formula  symmetry  method  result  expt.
CsBaN3O6  R3, #146  DFT-PBEsol  elastic constant C33 20.34 GPa; elastic constant C44 8.51 GPa; Poisson's ratio (Hill average) 0.347; longitudinal speed of sound in a polycrystal 2.659 km/s; transverse speed of sound in a polycrystal 1.287 km/s; elastic Debye temperature 162.0 K  -
LaRu2GeP  I4mm, #107  DFT-PBEsol  elastic constant C33 169.2 GPa; elastic constant C44 86.66 GPa; Drude plasma energy (mean over directions) 3.982 eV; Drude plasma energy (in the basal plane) 3.110 eV; Drude plasma energy (along c) 5.313 eV; resistivity times mean free path, ρλ (mean over directions) 15.70 10⁻¹⁶ Ω m²  -
BaAgSeF  P4/nmm, #129  DFT-PBEsol  elastic constant C33 64.65 GPa; elastic constant C44 31.33 GPa; Poisson's ratio (Hill average) 0.302; longitudinal speed of sound in a polycrystal 3.685 km/s; transverse speed of sound in a polycrystal 1.961 km/s; elastic Debye temperature 234.2 K  -
RuPdNi2Si2  P4mm, #99  hybrid DFT (HSE06)  elastic constant C33 364.1 GPa; elastic constant C44 103.8 GPa; Poisson's ratio (Hill average) 0.361  -
RbMgAgTe2  I-4m2, #119  DFT-PBEsol  elastic constant C33 35.82 GPa; elastic constant C44 7.98 GPa; Poisson's ratio (Hill average) 0.298; longitudinal speed of sound in a polycrystal 2.718 km/s; transverse speed of sound in a polycrystal 1.458 km/s; elastic Debye temperature 154.7 K  -
SrFeRhP2  I-4m2, #119  DFT-PBEsol  elastic constant C33 101.6 GPa; elastic constant C44 39.10 GPa; Poisson's ratio (Hill average) 0.260; longitudinal speed of sound in a polycrystal 5.339 km/s; transverse speed of sound in a polycrystal 3.041 km/s; elastic Debye temperature 391.5 K  -
HfSn3S6Se2  R-3m, #166  DFT-PBEsol  elastic constant C33 81.93 GPa; elastic constant C44 22.83 GPa; Poisson's ratio (Hill average) 0.244; longitudinal speed of sound in a polycrystal 3.708 km/s; transverse speed of sound in a polycrystal 2.158 km/s; elastic Debye temperature 247.4 K  -
Ca2Pd3Si  R-3m, #166  hybrid DFT (HSE06)  elastic constant C33 190.3 GPa; elastic constant C44 22.77 GPa; Poisson's ratio (Hill average) 0.327; longitudinal speed of sound in a polycrystal 4.796 km/s; transverse speed of sound in a polycrystal 2.430 km/s; elastic Debye temperature 307.4 K  -
YCuMg5  P4/mmm  hybrid DFT (HSE06)  elastic constant C33 79.94 GPa; elastic constant C44 32.37 GPa; Poisson's ratio (Hill average) 0.262  -
AuCoS2  R-3m, #166  DFT-PBEsol  elastic constant C33 371.3 GPa; elastic constant C44 26.30 GPa; Poisson's ratio (Hill average) 0.337; longitudinal speed of sound in a polycrystal 4.800 km/s; transverse speed of sound in a polycrystal 2.378 km/s; elastic Debye temperature 313.7 K  -
Tl2NaInF6  I4/m, #87  DFT (r2SCAN)  elastic constant C33 78.76 GPa; elastic constant C44 7.84 GPa; Poisson's ratio (Hill average) 0.357; longitudinal speed of sound in a polycrystal 3.172 km/s; transverse speed of sound in a polycrystal 1.494 km/s; elastic Debye temperature 197.8 K  -
ZrWGe  P-62m, #189  DFT-PBEsol  elastic constant C33 239.6 GPa; elastic constant C44 114.2 GPa; Poisson's ratio (Hill average) 0.312; longitudinal speed of sound in a polycrystal 5.178 km/s; transverse speed of sound in a polycrystal 2.708 km/s; elastic Debye temperature 350.5 K  -
Y4MgZn  P4/mmm, #123  DFT-PBEsol  elastic constant C33 51.31 GPa; elastic constant C44 35.53 GPa; Poisson's ratio (Hill average) 0.285; longitudinal speed of sound in a polycrystal 4.064 km/s; transverse speed of sound in a polycrystal 2.228 km/s; elastic Debye temperature 247.7 K  -
IrNiSi  P42/mmc  DFT-PBEsol  elastic constant C33 399.1 GPa; elastic constant C44 64.84 GPa; Drude plasma energy (mean over directions) 6.063 eV; Drude plasma energy (in the basal plane) 6.375 eV; Drude plasma energy (along c) 5.385 eV; resistivity times mean free path, ρλ (mean over directions) 10.39 10⁻¹⁶ Ω m²  -
In2GaBi3  I-4m2, #119  DFT-PBEsol  elastic constant C33 51.17 GPa; elastic constant C44 19.65 GPa; Poisson's ratio (Hill average) 0.324; longitudinal speed of sound in a polycrystal 2.838 km/s; transverse speed of sound in a polycrystal 1.448 km/s; elastic Debye temperature 146.6 K  -
Pt4Cu  I4/m  hybrid DFT (HSE06)  elastic constant C33 303.6 GPa; elastic constant C44 103.7 GPa; Poisson's ratio (Hill average) 0.375; longitudinal speed of sound in a polycrystal 4.140 km/s; transverse speed of sound in a polycrystal 1.853 km/s; elastic Debye temperature 254.8 K  -
Ti3WRu2  P4/mmm, #123  DFT-PBEsol  elastic constant C33 363.8 GPa; elastic constant C44 92.89 GPa; Drude plasma energy (mean over directions) 5.799 eV; Drude plasma energy (in the basal plane) 6.141 eV; Drude plasma energy (along c) 5.047 eV; resistivity times mean free path, ρλ (mean over directions) 8.859 10⁻¹⁶ Ω m²  -
LiSr2AgSb2  P-6m2, #187  BEEF-vdW  elastic constant C33 45.89 GPa; elastic constant C44 23.38 GPa; Poisson's ratio (Hill average) 0.207; longitudinal speed of sound in a polycrystal 3.707 km/s; transverse speed of sound in a polycrystal 2.254 km/s; elastic Debye temperature 240.5 K  -
In5P3Sb2  I-4m2  DFT (r2SCAN)  elastic constant C33 80.84 GPa; elastic constant C44 35.61 GPa; Poisson's ratio (Hill average) 0.286; Vickers hardness (empirical estimate) 4.262 GPa; longitudinal speed of sound in a polycrystal 4.271 km/s; transverse speed of sound in a polycrystal 2.338 km/s  -
NbPdGe  I4/mmm, #139  DFT-PBEsol  elastic constant C33 361.8 GPa; elastic constant C44 67.07 GPa; Drude plasma energy (mean over directions) 2.659 eV; Drude plasma energy (in the basal plane) 2.669 eV; Drude plasma energy (along c) 2.639 eV; resistivity times mean free path, ρλ (mean over directions) 23.43 10⁻¹⁶ Ω m²  -
W4Ru  I4/mmm, #139  DFT-PBEsol  elastic constant C33 411.9 GPa; elastic constant C44 136.7 GPa; Drude plasma energy (mean over directions) 6.214 eV; Drude plasma energy (in the basal plane) 6.334 eV; Drude plasma energy (along c) 5.966 eV; resistivity times mean free path, ρλ (mean over directions) 5.968 10⁻¹⁶ Ω m²  -
Cu3AsTe4  I-42m  DFT-PBEsol  elastic constant C33 76.56 GPa; elastic constant C44 26.61 GPa; Poisson's ratio (Hill average) 0.353; longitudinal speed of sound in a polycrystal 3.734 km/s; transverse speed of sound in a polycrystal 1.779 km/s; elastic Debye temperature 201.5 K  -
AlB3P2As2  P3m1, #156  DFT-PBEsol  elastic constant C33 299.4 GPa; elastic constant C44 57.95 GPa; Poisson's ratio (Hill average) 0.250; Vickers hardness (empirical estimate) 10.54 GPa; longitudinal speed of sound in a polycrystal 7.309 km/s; transverse speed of sound in a polycrystal 4.220 km/s  -
WTaTiC3  P-6, #174  DFT-PBEsol  elastic constant C33 760.4 GPa; elastic constant C44 94.56 GPa; Poisson's ratio (Hill average) 0.299; longitudinal speed of sound in a polycrystal 6.452 km/s; transverse speed of sound in a polycrystal 3.454 km/s; elastic Debye temperature 520.9 K  -
Mg4Nb2O9  P63/m  DFT-PBEsol  elastic constant C33 176.2 GPa; elastic constant C44 49.70 GPa; Poisson's ratio (Hill average) 0.281; longitudinal speed of sound in a polycrystal 7.067 km/s; transverse speed of sound in a polycrystal 3.903 km/s; elastic Debye temperature 581.3 K  -
AlB2-type magnesium diboride  -  DFT (LDA)  elastic constant C33 270.0 GPa; elastic constant C44 81.09 GPa; highest zone-centre vibration of the computed cell 777.4 cm⁻¹; Poisson's ratio (Hill average) 0.186; longitudinal speed of sound in a polycrystal 10.95 km/s; transverse speed of sound in a polycrystal 6.800 km/s  Poisson's ratio = 0.183 (ceramic, resonant ultrasound spectroscopy)
Rb2CaMgAs2  P-4m2, #115  N12  elastic constant C33 30.24 GPa; elastic constant C44 10.71 GPa; Poisson's ratio (Hill average) 0.233; longitudinal speed of sound in a polycrystal 3.484 km/s; transverse speed of sound in a polycrystal 2.057 km/s; elastic Debye temperature 216.1 K  -
YRu2Sb2  I4/mmm, #139  DFT-PBEsol  elastic constant C33 208.6 GPa; elastic constant C44 33.99 GPa; Drude plasma energy (mean over directions) 3.699 eV; Drude plasma energy (in the basal plane) 2.995 eV; Drude plasma energy (along c) 4.808 eV; resistivity times mean free path, ρλ (mean over directions) 18.72 10⁻¹⁶ Ω m²  -
stannite-type Cu2CdGeTe4  -  DFT (r2SCAN)  elastic constant C33 68.93 GPa; elastic constant C44 30.51 GPa; Poisson's ratio (Hill average) 0.309; longitudinal speed of sound in a polycrystal 3.704 km/s; transverse speed of sound in a polycrystal 1.947 km/s; elastic Debye temperature 211.8 K  -
CsYCdI6  P312, #149  PBE0-1/3  elastic constant C33 9.34 GPa; elastic constant C44 3.45 GPa; Poisson's ratio (Hill average) 0.331; longitudinal speed of sound in a polycrystal 1.902 km/s; transverse speed of sound in a polycrystal 0.955 km/s; elastic Debye temperature 86.06 K  -
W5NbAl2  P-4m2  DFT-PBEsol  elastic constant C33 483.3 GPa; elastic constant C44 118.5 GPa; Poisson's ratio (Hill average) 0.264; longitudinal speed of sound in a polycrystal 5.546 km/s; transverse speed of sound in a polycrystal 3.141 km/s; elastic Debye temperature 417.6 K  -
MoAgGa2  P4/mmm, #123  DFT-PBEsol  elastic constant C33 203.0 GPa; elastic constant C44 75.40 GPa; Drude plasma energy (mean over directions) 5.275 eV; Drude plasma energy (in the basal plane) 5.130 eV; Drude plasma energy (along c) 5.553 eV; resistivity times mean free path, ρλ (mean over directions) 10.64 10⁻¹⁶ Ω m²  -